First-principles data

r²SCAN gives inverse spinel nickel thioindate (space group Imma, no. 74) a magnetic moment per atom of 0.00 μB per atom.
HSE gives barium yttrium tantalate (space group I4/m, no. 87) a computed lowest direct bandgap of 5.08 eV. Measurements on Ba2YTaO6 (Fm-3m) find a band gap of 4.6 eV (powder, diffuse reflectance).
r2SCAN+rVV10 predicts that diarsenic trioxide (space group Fdd2, no. 43) (gap: HSE06, wavelength: 589, thickness: 500) has a computed E_P at the smallest direct gap of 2.02 eV.
DD-r2SCANH with spin-orbit coupling gives Ba2Zn(BO3)2 (space group R-3m, no. 166) a difference between the lowest direct and fundamental band gaps (E_dir − E_g) in DD-r2SCANH of 0.00 eV.
r²SCAN predicts that indium chromium selenide (InCrSe2) (space group Fd-3m, no. 227) has a V/N of 22.1 Å3/atom.
GGA-PBEsol predicts that B2 LaHg has a formation energy from the elements of -0.54 eV/atom.
r2SCANh gives t-zirconium oxide a magnetic moment per atom of 0.00 μB per atom.
r2SCAN+U gives iron titanium niobium oxide (FeTiNbO6) (space group P42nm, no. 102) a formation energy from the elements of -2.73 eV/atom.
r2SCAN+rVV10 gives CsAlSeI2 (space group Immm) a formation energy from the elements of -1.27 eV/atom.
r2SCAN+rVV10 gives MgVO3 (space group Cmcm) a ρ_calc of 2.97 g/cc, a decomposition energy (negative if stable) of 24 meV atom⁻¹ and a cohesion energy of 5.89 eV/atom.
r2SCAN+rVV10 predicts that CuFeO(OH)2F (space group P21, no. 4) has a formation energy from the elements of -1.36 eV/atom.
r²SCAN gives Th2CN (space group I41/amd, no. 141) a V/N of 18.4 Å3/atom.